With OFR2, we obtain for ZrWSi (P-62m) (remark: doubtful: it includes the strain energy of another functional's geometry) a formation energy per atom of -0.53 eV/atom. With r²SCAN, we obtain for RuCoAl (Cmcm) (-1.6% biaxial strain in the (001) plane) a unit cell dimension a of 4.149 Å, a cell length b of 8.559 Å, a unit cell dimension c of 4.267 Å, a calculated density of 8.197 g/cc, a mean NN distance of 2.478 Å and a minimum first-shell distance around Co of 2.467 Å. With G0W0+BSE, we obtain for Al3GaN4 (P-43m, No. 215) (+0.75% (001) biaxial strain) an index of refraction at 589 nm (excitons included) of 2.250. With OFR2, we obtain for MnCo2Sn (Fm-3m) a near-Fermi-level density of states (DOS, window half-width ≈ 0.2 eV) of 0.360 states/eV per atom, a mean carrier speed at the Fermi energy of 5.127 10⁵ m/s, a spin polarisation near the Fermi level of 68.18 % and a maximum atom-resolved spin moment of 3.263 μ_B. In experiments on it, the ordered moment is 3.6 μB (L2_1, for Mn). Calculations on MoW2Ta3 (P2/m, No. 10) with EAM (force field) (remark: without LO-TO splitting) yield a top zone-centre optical mode of 234 cm^-1. Calculations on K2RbOCl (P4/mbm, No. 127) with LDA yield a CBM effective mass of 0.36 mₑ. Calculations on NbTa2Sb (P4_2/mmc, No. 131) with PET-MAD-S 1.6 (machine-learned potential) (remark: without LO-TO splitting) yield a top zone-centre optical mode of 247 cm^-1. With DD-PBE0, we obtain for RbAg2H3 (Immm) a calculated electronic band gap of 2.16 eV. Calculations on Sn3Si5Ge8 (R3m, No. 160) with r2SCAN+rVV10 (remark: doubtful: it includes the strain energy of another functional's geometry) yield a formation energy per atom of 0.08 eV/atom. With HSE06, we obtain for GaZn3Sr (I4mm, No. 107) a lowest optical phonon frequency at Γ (imaginary shown as negative) of 70.02 cm^-1. Calculations on NiSi2 (Fm-3m) (+6.75% shear strain between [110] and [001]) with GGA-PBEsol yield a near-Fermi-level density of states (DOS, window half-width ≈ 0.2 eV) of 0.318 states/eV per atom, a mean carrier speed at the Fermi energy of 6.182 10⁵ m/s, an elastic strain energy of 14.59 meV/atom and a τ of 5.195 GPa. With HSE06, we obtain for VTa2SiC4 (P3m1, No. 156) (lattice fixed to that of Ta2NbSiC4) a calculated electronic band gap of 0.00 eV. Calculations on AlZnFe (Fmm2, No. 42) with GGA-PBEsol yield a mean atomic volume of 12.4 Å3/atom. With HSE06, we obtain for Y2VCu3 (R-3m) (on the lattice of Y2VIr3) a calculated electronic band gap of 0.00 eV. With GGA-PBEsol, we obtain for ReBa2H7 (Cm, No. 8) (-1.6% (001) biaxial strain) a mean atomic volume of 13.6 Å3/atom. Calculations on GaAg3La2 (Cm, No. 8) with r²SCAN yield a near-Fermi-level density of states (DOS, window half-width ≈ 0.2 eV) of 0.658 states/eV per atom, an intraband plasma frequency ω_p (isotropic average) of 2.958 eV and a direction-averaged ρλ of 24.37 10⁻¹⁶ Ω m². Calculations on ZrSbSe (Immm, No. 71) with GGA-PBEsol yield a lowest optical phonon frequency at Γ (imaginary shown as negative) of 81.64 cm^-1. Calculations on Y2BaSe3 (P-3m1, No. 164) (lattice fixed to that of BaLa2Se3) with GGA-PBEsol yield a near-Fermi-level density of states (DOS, window half-width ≈ 0.2 eV) of 0.483 states/eV per atom. Calculations on ZnAu2CdBa (F222, No. 22) with optPBE-vdW yield a mean atomic volume of 25.5 Å3/atom. Calculations on Sn2Mn2Ba (I4/mmm, No. 139) (+2.25% shear deformation between [100] and [001]) with r²SCAN (remark: without LO-TO splitting) yield a top zone-centre optical mode of 189 cm^-1. Calculations on VRbI3 (P6_3/mmc, No. 194) with SCAN+rVV10 (remark: not the ground state) yield a magnetic moment of 0.60 Bohr magnetons per atom. With PBE0, we obtain for MgCdGe2As4 (I-4) (remark: without LO-TO splitting) a top zone-centre optical mode of 295 cm^-1. Calculations on Sn3HgSeTe3 (Amm2) with GGA-PBEsol yield a formation energy per atom of -0.25 eV/atom. Calculations on GaBP2 (P-4m2) (+1.2% biaxial strain in the (110) plane) with LDA yield an elastic strain energy of 3.157 meV/atom and a mean in-plane stress σ_∥ (positive = tensile) of 2.726 GPa. With PBEsol+D3, we obtain for Ba4SiGeS4Se4 (Pm, No. 6) (under uniaxial strain of +0.75% in the [010] direction) a calculated electronic band gap of 2.08 eV. With r²SCAN, we obtain for MgHg2Se3 (Cm) a highest Γ-point phonon frequency of the simulation cell of 282.8 cm^-1. Calculations on A-type Y2O3 with sX-LDA yield a calculated E_g^dir of 5.696 eV. Experimentally, Y2O3 (cubic bixbyite, Ia-3) has an optical gap of 5.71 eV (powder, diffuse reflectance). Calculations on SnTiS4 (I-4, No. 82) with GGA-PBEsol yield a lowest optical phonon frequency at Γ (imaginary shown as negative) of 71.68 cm^-1. With HSE06, we obtain for ZnPd2Zr (I4/mmm, No. 139) (remark: without LO-TO splitting) a top zone-centre optical mode of 211 cm^-1. Calculations on Cd2MgTe3 (Cmc2_1, No. 36) (under uniaxial strain of -2.25% in the [001] direction) with r²SCAN (remark: without LO-TO splitting) yield a top zone-centre optical mode of 251 cm^-1. With r²SCAN, we obtain for Al3Ga4As3Sb4 (R3m, No. 160) (lattice fixed to that of Ga4Al3P3Sb4) (remark: doubtful: the gap is so narrow that the bands may be crossed or inverted) a calculated E_g^dir of 0.018 eV. Calculations on WSrO4 (I4_1/a, No. 88) (lattice fixed to that of BaWO4) with DD-r2SCANH+SOC yield a calculated electronic band gap of 7.84 eV.